Simulation summary

DFT (r2SCAN) run on Au2Cu2In3Sn (Pmm2), +2% biaxial strain in the (010) plane (remark: doubtful) finished: density of states within about 0.2 eV of the Fermi level = 0.293 states/eV per atom, energy relative to the unstrained cell = 0.914 meV/atom
DFT (PBE) run on phenacite-type germanium nitride, P63 starting geometry finished: theoretical band gap = 1.9 eV
PBE+D3(BJ) run on MoSTe (R3m), biaxially strained by -3% in the (0001) plane finished: strain normal to the (0001) plane = 1.951 %
hybrid DFT (HSE06) run on Br4PbSr (P4/nmm), pressurized to 4 GPa finished: theoretical smallest direct gap = 3.409 eV
PET-MAD-S 1.6 (machine-learned potential) run on CuIn2 (P-3m1) finished: lowest optical phonon at the zone centre (negative if imaginary) = 61.51 cm⁻¹
DFT (PBE) run on AlAs3Ga2 (P3m1) finished: theoretical band gap = 0.9 eV
DFT (PBE) run on rutile GeO2 (P42/mnm), +1% biaxial strain in the (001) plane finished: mean electron mass = 0.23 m_e
DFT (PBEsol) run on BaSrZr2O6 (P4/mmm) (remark: doubtful: it includes the strain energy of another functional's geometry) finished: energy of formation = -3.4 eV/atom
HSE06@PBE run on ordered InTe0.5Se0.25S0.25 (P3m1), ordered, space group P3m1, 25% unlike pairs (remark: doubtful: the gap is so narrow that the bands may be crossed or inverted) finished: theoretical band gap = 0.1 eV
PET-OMAD-S (machine-learned potential) run on F2O9Pb2Ti4 (C2/m), +2.25% [010]/[100] shear strain finished: energy relative to the unstrained cell = 1.041 meV/atom, shear stress = 1.202 GPa
DFT (PBE) run on ordered Sr0.75Ca0.25Se (Cmmm), biaxially strained by -0.8% in the (001) plane finished: lattice constant a = 8.726 Å, lattice constant b = 12.34 Å, lattice constant c = 4.421 Å, density = 4.317 g/cm³, mean distance to the nearest neighbour = 3.063 Å, shortest distance from Se to its first shell of neighbours = 3.028 Å
DFT (r2SCAN) run on MoN2Nb (Imm2), biaxially strained by -1.5% in the (001) plane finished: density of states within about 0.2 eV of the Fermi level = 0.361 states/eV per atom, mean in-plane stress, positive in tension = -12.32 GPa
DFT-LDA run on cubic aluminum antimonide, biaxially strained by -1.5% in the (001) plane finished: volume = 28 Å³/atom; vs expt.: unstrained AlSb (F-43m): volume = 28.86 Å³/atom (diffraction)
SevenNet-0 (machine-learned potential) run on CrFeInZn (P4mm) finished: energy of formation = 0.2 eV/atom
DFT (PBE) run on ordered Zr0.5Hf0.5Se2 (P-3m1) (remark: doubtful: it includes the strain energy of another functional's geometry) finished: energy of formation = -1.4 eV/atom
DFT (PBE) run on CaBrCl (P2/m), +2.4% biaxial strain in the (001) plane, other dimensions held finished: mean electron mass = 0.60 m_e
DFT-LDA run on Hg2Sr (P6/mmm) (remark: doubtful) finished: mean Fermi velocity = 5.995 10⁵ m/s
DFT (PBE) run on ordered PbZr0.5Ti0.5O3 (I4mm), +0.8% axial strain in the [001] direction finished: energy relative to the unstrained cell = 0.032 meV/atom, uniaxial stress, positive in tension = 0.101 GPa
PET-OMAD-S+D3(BJ) (machine-learned potential) run on AlSe4V (I-4) finished: bulk modulus = 31 GPa
GLLB-SC run on PbO (lead(II) oxide), atomically thin sheet, under an in-plane biaxial strain of +1% finished: hole mass (harmonic mean over directions) = 1.824 m_e
MACE-MPA-0 (machine-learned potential) run on AlIn5P6 (P-4m2), +2.4% axial strain in the [001] direction finished: volume = 26 Å³/atom
PET-OMAD-S (machine-learned potential) run on Nb3W (R-3m) (remark: without LO-TO splitting) finished: top optical phonon = 214 cm-1
DFT (PBE) run on Ag5PdSn2 (Pmm2) finished: energy of formation = -0.1 eV/atom
DFT (r2SCAN) run on Hf2KO6Ti (Amm2) (remark: doubtful) finished: mean electron mass = 6.40 m_e
DFT (PBE) run on Al2Fe (I4/mmm), with the lattice vectors of RuAl2 finished: elastic constant C44 = 123.1 GPa, Poisson's ratio (Hill average) = 0.176, longitudinal speed of sound in a polycrystal = 6.843 km/s, transverse speed of sound in a polycrystal = 4.291 km/s, elastic Debye temperature = 582.8 K
DFT (PBEsol) run on FeNi (R-3m) finished: volume = 11 Å³/atom; vs expt.: FeNi (P4/mmm): volume = 11.49 Å³/atom (diffraction)
SevenNet-l3i5 (machine-learned potential) run on ordered ScGa0.5Al0.5O3 (R3) finished: shear modulus (Hill average) = 80.06 GPa, Young's modulus (Hill average) = 208.6 GPa, elastic constant C11 = 325.8 GPa, elastic constant C12 = 159.9 GPa, elastic constant C13 = 102.1 GPa, elastic constant C33 = 242.7 GPa
PBE+D3(BJ) run on W3VS7Se (P3m1), -2% biaxial strain in the (0001) plane finished: strain normal to the (0001) plane = 0.651 %
DFT (PBEsol) run on Ni2TiZn (Fm-3m) finished: volume = 12 Å³/atom
hybrid DFT (HSE06) run on double perovskite cesium silver indium bromide finished: theoretical smallest direct gap = 1.363 eV; vs expt.: optical gap = 2.36 eV (powder, diffuse reflectance)
DFT-LDA run on Al2NiPt (P4/mmm), +1.12% [010]/[001] shear strain finished: density of states within about 0.2 eV of the Fermi level = 0.379 states/eV per atom, mean Fermi velocity = 7.634 10⁵ m/s
DFT (PBE) run on TaTi (Cmmm), with the lattice vectors of TiMo (remark: without LO-TO splitting) finished: top optical phonon = 239 cm-1